Compound, Symmetry, Case, experiment, Functional, Remark, Result
HgTe, P3221, "As substituting for Te, 1 in 12", undoped HgTe (F-43m): band gap 0.0 eV (300 K), DFT-PBE, -, calculated largest energy gap near the Fermi level 0.414 eV; calculated energy gap between occupied and unoccupied states 0.000 eV
body-centered cubic Ag₃PO₄, -, "neutral H at an interstitial site, 32-atom supercell", -, revPBE+D3(BJ), "doubtful: the moment doesn't fit the electron count, so bands are partly filled on this k-mesh", calculated largest energy gap near the Fermi level 1.037 eV; calculated energy gap between occupied and unoccupied states 0.000 eV
WSSe, P3̄m1, -, "WSSe (P3m1): optical gap 1.9 eV (film, 1 layer, 0 K, photoluminescence)", DFT-PBE, -, calculated largest energy gap near the Fermi level 0.722 eV; calculated energy gap between occupied and unoccupied states 0.722 eV
ordered In₀.₅Ga₀.₅P, Pmn2₁, "neutral P on the In site, -2.25% biaxial strain in the (001) plane, 32-atom supercell", "undoped In0.5Ga0.5P (alloy, F-43m): band gap 1.9 eV (298 K, direct, random alloy (disordered Ga/In))", DFT-HSE06, -, calculated largest energy gap near the Fermi level 0.576 eV; calculated energy gap between occupied and unoccupied states 0.555 eV
zincblende InSb, -, "As replacing Sb, site fraction 1/16", "undoped InSb (zinc blende, F-43m): band gap 0.24 eV", PBE0, -, calculated largest energy gap near the Fermi level 0.897 eV; calculated energy gap between occupied and unoccupied states 0.897 eV
rocksalt RbH, Fm3̄m, "neutral vacancy on the H sublattice, 32-atom supercell", "undoped RbH (Fm-3m): optical gap 4.91 eV (at an unstated temperature, by optical transmission)", HSE06@PBE, -, calculated largest energy gap near the Fermi level 2.614 eV; calculated energy gap between occupied and unoccupied states 0.959 eV; total magnetization of the cell 1 μ_B; largest local spin magnetic moment μ_spin 0.015 μ_B
Mg2SiO4, Fd-3m, "Ag substituting for Mg, 1 in 16", "undoped Mg2SiO4 (forsterite, Pnma): band gap 7.8 eV", DFT-PBE, -, calculated largest energy gap near the Fermi level 3.231 eV; calculated energy gap between occupied and unoccupied states 0.000 eV
Pb₃ZrTi₂O₉, Cmm2, "neutral Zr on the Ti site, 30-atom supercell", -, r²SCANh, -, calculated largest energy gap near the Fermi level 3.463 eV; calculated energy gap between occupied and unoccupied states 3.463 eV
rocksalt LiH, -, -, -, WC, -, calculated largest energy gap near the Fermi level 2.824 eV; calculated energy gap between occupied and unoccupied states 2.824 eV
Si2GeN4, P1, "neutral Ge interstitial, 28-atom cell", -, DFT-HSE06, -, calculated largest energy gap near the Fermi level 2.333 eV; calculated energy gap between occupied and unoccupied states 1.963 eV
ordered WS₀.₅Se₁.₅, Pmn2₁, "neutral vacancy on the Se sublattice (site 3 of 3), 24-atom supercell", -, DFT-HSE06, "doubtful: the step to a band edge, which was taken from another method's bands, may not hold here", calculated largest energy gap near the Fermi level 1.143 eV; calculated energy gap between occupied and unoccupied states 1.143 eV
ordered Ge₀.₅Si₂.₅N₄, Pm, -, -, DFT-HSE06, -, calculated largest energy gap near the Fermi level 5.638 eV; calculated energy gap between occupied and unoccupied states 5.638 eV
ferroelectric LiTaO3, R3c, "N substituting for O, 4.17% N", "undoped LiTaO3 (R3c): band gap 4.53 eV (powder, diffuse reflectance)", HSE06@PBE, -, calculated largest energy gap near the Fermi level 2.259 eV; calculated energy gap between occupied and unoccupied states 1.954 eV; total magnetization of the cell 1 μ_B; largest local spin magnetic moment μ_spin 0.261 μ_B
Ga₆P₃Sb₂As, P1, "In replacing Ga (site 1 of 3), site fraction 1/18", -, HSE06@PBE, -, calculated largest energy gap near the Fermi level 1.072 eV; calculated energy gap between occupied and unoccupied states 1.072 eV
ScGaO₃, R3̄, "Zn replacing Sc, site fraction 1/8", -, DFT-PBE, -, calculated largest energy gap near the Fermi level 3.870 eV; calculated energy gap between occupied and unoccupied states 0.000 eV
ordered ZnSe₀.₅Te₀.₅, P2, "S replacing Te (site 1 of 2), site fraction 1/6", "undoped ZnSe0.5Te0.5 (alloy, F-43m): band gap 2.12 eV", DFT-PBE, -, calculated largest energy gap near the Fermi level 0.514 eV; calculated energy gap between occupied and unoccupied states 0.514 eV